Simulation summary

MgPb (#51), (001) in-plane biaxial strain of +3% by PBE (remark: without LO-TO splitting) -> ω_max(Γ) 183 cm⁻¹
CdZnSSe (P3m1), +3.6% uniaxial strain along [0001], other dimensions held by Stillinger-Weber (force field) (remark: without LO-TO splitting) -> ω_max(Γ) 412 cm⁻¹
Ca2LaCP (#99) by PET-OMAD-S (machine-learned potential) (remark: without LO-TO splitting) -> ω_max(Γ) 483 cm⁻¹
Li2O (Pn-3m) by RPBE (remark: without LO-TO splitting) -> ω_max(Γ) 723 cm⁻¹ [measured: Li2O (antifluorite, Fm-3m): highest zone-centre phonon = 520 cm⁻¹ (powder, Raman spectroscopy)]
tetragonal BaTiO3 (#99) by PBE (remark: without LO-TO splitting) -> ω_max(Γ) 573 cm⁻¹ [measured: highest zone-centre phonon = 520 cm⁻¹ (tetragonal perovskite, powder, 300 K, Raman spectroscopy)]
LuTaO4 (#115) by PBE (remark: without LO-TO splitting) -> ω_max(Γ) 647 cm⁻¹
TiSiN2O (#9), (001) in-plane biaxial strain of -1.2% by MACE-MPA-0+D3(BJ) (machine-learned potential) (remark: doubtful: it relaxed to a cell whose proportions differ from the given one's by over 8%; without LO-TO splitting) -> ω_max(Γ) 959 cm⁻¹
AgZn2InSe4 (#8) by MACE-MPA-0 (machine-learned potential) (remark: without LO-TO splitting) -> ω_max(Γ) 216 cm⁻¹
KCaBi (#129) by LDA (remark: without LO-TO splitting) -> ω_max(Γ) 203 cm⁻¹
Ga2AlPAs2 (#156) by MACE-MPA-0 (machine-learned potential) (remark: without LO-TO splitting) -> ω_max(Γ) 388 cm⁻¹
Ag3In4 (#139) by PET-OMat-S (machine-learned potential) (remark: without LO-TO splitting) -> ω_max(Γ) 114 cm⁻¹
wolframite-type NiWO4, +3% uniaxial strain parallel to [100] by SevenNet-l3i5 (machine-learned potential) (remark: not the ground state; without LO-TO splitting) -> ω_max(Γ) 834 cm⁻¹ [measured: unstrained NiWO4 (wolframite, monoclinic P2/c): highest zone-centre phonon = 890 cm⁻¹ (powder, Raman spectroscopy)]
ZrHf2SSe5 (#156), +1% uniaxial strain parallel to [0001] by rVV10 (remark: without LO-TO splitting) -> ω_max(Γ) 287 cm⁻¹
NbSiC2 (P3m1) by PET-OMat-S (machine-learned potential) (remark: without LO-TO splitting) -> ω_max(Γ) 772 cm⁻¹
zinc-blende AlAs (F-43m) by GFN1-xTB (tight binding) (remark: without LO-TO splitting) -> ω_max(Γ) 338 cm⁻¹ [measured: highest zone-centre phonon = 363 cm⁻¹ (zinc blende, Raman)]
Pb2ZrTiO6 (#38) by PBEsol (remark: without LO-TO splitting) -> ω_max(Γ) 786 cm⁻¹
HfZr3Si8 (#38) by PET-OMAD-S (machine-learned potential) (remark: without LO-TO splitting) -> ω_max(Γ) 438 cm⁻¹
In2Ga3AlP6 (#8) by GFN1-xTB (tight binding) (remark: without LO-TO splitting) -> ω_max(Γ) 402 cm⁻¹
Zn3SeTe2 (P3m1) by Stillinger-Weber (force field) (remark: without LO-TO splitting) -> ω_max(Γ) 309 cm⁻¹
InAlPAs (P3m1), +1% biaxial strain in the (0001) plane, other dimensions held by PBEsol (remark: without LO-TO splitting) -> ω_max(Γ) 399 cm⁻¹
rock-salt InN by WC (remark: without LO-TO splitting) -> ω_max(Γ) 274 cm⁻¹ [measured: InN (F-43m): highest zone-centre phonon = 457 cm⁻¹ (film, Raman scattering)]
Cd4ZnTe5 (#8) by MACE-MPA-0 (machine-learned potential) (remark: without LO-TO splitting) -> ω_max(Γ) 159 cm⁻¹
Nb2CSi (R-3m) by PET-OMAD-S (machine-learned potential) (remark: without LO-TO splitting) -> ω_max(Γ) 644 cm⁻¹
PbZnSSe (#156), lattice fixed to that of CdZnSSe by PBE (remark: without LO-TO splitting) -> ω_max(Γ) 356 cm⁻¹